SNF3 [Pnma], at 2 GPa
functional: v2-sregTM
conduction-band effective mass: 0.73 mₑ

orthorhombic BeSiN2 [Pna21, no. 33], -1.5% biaxial strain in (010), no Poisson relaxation
functional: DD-r2SCANH
computed E_gap: 7.43 eV

NiIr2Cu5 [Pmmm, no. 47]
functional: PBEsol
DOS within ~0.2 eV of E_F: 0.982 states/eV per atom

HfCo6Sn [P4/mmm, no. 123]
functional: LDA
net magnetic moment μ: 0.65 Bohr magnetons per atom

HfSn3S7Se [R3m, no. 160], -2.4% biaxial strain in (0001), no Poisson relaxation
functional: SCAN
conduction-band effective mass: 0.39 mₑ

TaRh3 [P63/mmc, no. 194]
functional: PBEsol
C33: 554.8 GPa
C44: 129.7 GPa
Poisson's ratio from the Hill-averaged bulk and shear moduli: 0.280
aggregate compressional wave velocity V_P: 5.880 km/s
transverse acoustic velocity v_T in polycrystalline form: 3.251 km/s
Debye temperature from elastic wave velocities: 445.0 K

Sn3GeO8 [Pmmm, no. 47], +1% biaxial strain in (010), no Poisson relaxation
functional: rigid-ion Morse (force field)
strain energy per atom: 3.859 meV/atom
mean biaxial stress (tension positive): 5.322 GPa

MnC2N2S2 [C2/m], spins up-up-down
functional: rev-vdW-DF2
average distance from each atom to its closest neighbor: 1.430 Å

ScAg5 [C2/m, no. 12], biaxial ε_∥ = -1%, (010) plane
functional: PBEsol
computed E_gap: 0.00 eV

CoFe3N4 [Pc, no. 7]
functional: MACE-MPA-0 (machine-learned potential)
arithmetic mean of the Voigt and Reuss shear moduli: 36.45 GPa
VRH-averaged elastic modulus E: 95.52 GPa
Poisson's ratio from the Hill-averaged bulk and shear moduli: 0.310
aggregate compressional wave velocity V_P: 4.596 km/s
transverse acoustic velocity v_T in polycrystalline form: 2.410 km/s
Debye temperature from elastic wave velocities: 381.0 K

Ca2N2I [C2/c, no. 15]
functional: PET-MAD-S 1.6 (machine-learned potential)
ΔH_f: -1.15 eV atom⁻¹

TaNbO5 [Pm, no. 6], biaxial ε_∥ = +2.4%, (001) plane
functional: PBEsol
volume per atom: 14.2 Å3/atom

anti-Ruddlesden–Popper Ca4As2O [I4/mmm, no. 139], biaxial ε_∥ = -0.75%, (100) plane
functional: TASK
computed E_gap: 2.27 eV

TiFeSb [P63mc]
functional: HSE06
remark: doubtful
computed E_gap: 0.00 eV

Sr2AuZn2Sb3 [P63/mmc, no. 194], pressure: 0.5 GPa
functional: PBEsol
unit cell dimension a: 4.579 Å
c-axis length: 23.55 Å
mass per unit volume: 6.743 g/cm³
average distance from each atom to its closest neighbor: 2.851 Å

SiGeSb2Se6 [R-3, no. 148], ordered R-3 structure with 100% unlike-atom pairs
functional: BEEF-vdW
energy relative to the ordered R3 structure: 0.125 meV/atom

Fe2Pt3Ni2 [Cm]
functional: MACE-MPA-0 (machine-learned potential)
volume per atom: 13.5 Å3/atom

InF3 [R-3c], -0.75% biaxial strain in the (0001) plane
functional: PBEsol
remark: without LO-TO splitting
ω_max(Γ): 580 1/cm

Hg2Be3Se3Te2 [Cm], -1% uniaxial strain along [010]
functional: r2SCAN
reciprocal of the direction-averaged inverse hole effective mass: 0.387 mₑ
strain energy per atom: 0.563 meV/atom
uniaxial stress (tension positive): -0.747 GPa

ZnBi2Te [R3m, no. 160]
functional: BEEF-vdW
ΔH_f: -0.15 eV atom⁻¹

HfZr2Ni4Ge4 [Immm, no. 71], under uniaxial strain of -0.5% in the [100] direction
functional: HSE06
computed E_gap: 0.00 eV

AgCuZn4 [C2/m, no. 12], biaxial ε_∥ = -4.5%, (100) plane
functional: HSE06
remark: doubtful: it relaxed to a cell whose proportions differ from the given one's by over 8%
volume per atom: 14.4 Å3/atom

HfNbMnFe [F-43m]
functional: r2SCAN
volume per atom: 14.6 Å3/atom

CrV2CN2 [I4/mmm]
functional: PBEsol
remark: not the ground state; without LO-TO splitting
ω_max(Γ): 731 1/cm

MgCd2HgSTe3 [Pm, no. 6], using the MgZn2HgSTe3 cell parameters
functional: HSE06
computed minimum vertical band gap: 0.971 eV

WO2F2 [Cmcm, no. 63]
functional: r2SCAN+rVV10
unit cell dimension a: 5.438 Å
b: 5.472 Å
c-axis length: 8.299 Å
mass per unit volume: 6.827 g/cm³

W5Si3 [I4/mcm], +1.6% biaxial strain in the (110) plane, other dimensions held
functional: r2SCAN+SOC
DOS within ~0.4 eV of E_F: 0.567 states/eV per atom

hcp Hf
functional: SCAN
volume per atom: 21.7 Å3/atom
measured: volume = 22.35 Å³/atom (diffraction)

SnCd5SeTe5 [Pm]
functional: PET-OMat-S (machine-learned potential)
ΔH_f: -0.35 eV atom⁻¹

Ir8Te5S7 [P1, no. 1], biaxial ε_∥ = +1.2%, (001) plane
functional: r2SCAN
unit cell dimension a: 6.484 Å
b: 6.654 Å
c-axis length: 8.887 Å
mass per unit volume: 10.40 g/cm³
average distance from each atom to its closest neighbor: 2.450 Å
min. Te–1NN distance: 2.521 Å

MgY [Pm-3m, no. 221], using the MgLa cell parameters
functional: r2SCAN
compression modulus: 27 GPa
measured: unstrained MgY (Pm-3m): bulk modulus = 42 GPa (Voigt average from measured stiffnesses)

Pb2Sn2HgS5 [Cm, no. 8], ordered Cm structure with 38% unlike-atom pairs
functional: mBEEF
computed E_gap: 0.95 eV